InGaS₂, 2D sheet, bilayer, 180° twist, S on top of S by PBE+D3(BJ) (remark: doubtful) -> IP 6.43 eV
CaPbSn2F4I4 (P4mm), 1 + 1 superlattice by DFT-LDA -> harmonic mean of the directional hole effective masses 1.880 m_0, shear modulus (VRH average) 16.53 GPa, isotropic Young's modulus in the Voigt–Reuss–Hill (VRH) scheme 42.39 GPa, c11 77.38 GPa, c12 27.84 GPa, c13 25.09 GPa
Ru₄Zn₂SnGe (P4/mmm, #123), superlattice period 1 + 1 by MS2 -> electronic density of states near the Fermi level (within about 0.4 eV) 0.906 states/eV per atom
TaWMo₄ (Cmmm, #65), superlattice period 1 + 1 by r2SCAN meta-GGA -> electronic density of states near the Fermi level (within about 0.4 eV) 0.492 states/eV per atom
NiPdSi₂ (P2₁/m, #11) by GGA-PBE -> crystallographic density Dx 6.711 g/cm^3, average nearest-neighbour interatomic distance 2.351 Å, a-axis length 5.417 Å, unit cell dimension b 3.412 Å, length of lattice vector c 5.925 Å, cell angle beta (conventional cell) 90.43 °
ε-Ti₂N (P4₂/mnm, #136) by LAK -> electronic density of states near the Fermi level (within about 0.4 eV) 0.454 states/eV per atom
InTe, sheet, two layers, parallel, Te over Te by PET-OMat-S+D3(BJ) (machine-learned potential) -> interlayer binding energy of the bilayer 0.173 J/m2
WSSe, 2D sheet, two monolayers stacked with a 180° twist, sulfur above tungsten by PBE+D3(BJ) -> a-axis length 3.219 Å, average nearest-neighbour interatomic distance 2.454 Å, vertical height h between the lowest and highest atoms 9.514 Å, centre-to-centre interlayer spacing 6.250 Å
GeBi₂Te₄, 2D sheet, parallel-stacked bilayer with Te directly above non-interfacial Te by HSE06@PBE -> IP 5.01 eV
WSTe, sheet, two layers, turned 180°, S over W by DFT-LDA (remark: doubtful) -> WF 3.31 eV
anti-La2O3-type Mg₃Sb₂ by PET-MAD-S 1.6 (machine-learned potential) -> mean atomic volume 26.1 Å³/atom [measured: volume = 26.18 Å³/atom (diffraction)]
VWFe₄Al₂ (P4/mmm, #123), superlattice period 1 + 1 by DFT-LDA (remark: doubtful) -> electronic density of states near the Fermi level (within about 0.4 eV) 0.620 states/eV per atom
FePtNi₂ (Pmm2, #25) by GGA-PBEsol -> formation energy per atom -0.13 eV atom⁻¹
SnSb₂Te₄, 2D sheet, bilayer, 180° twist, Te on top of Te by HSE06@PBE -> computed direct band gap 0.895 eV
Al₃PAs₂ (Imm2, #44) by MACE-MPA-0 (machine-learned potential) -> formation energy per atom -0.54 eV atom⁻¹
NbMoSSe₃ (Pmm2, #25) by rVV10 -> electronic density of states near the Fermi level (within about 0.4 eV) 0.478 states/eV per atom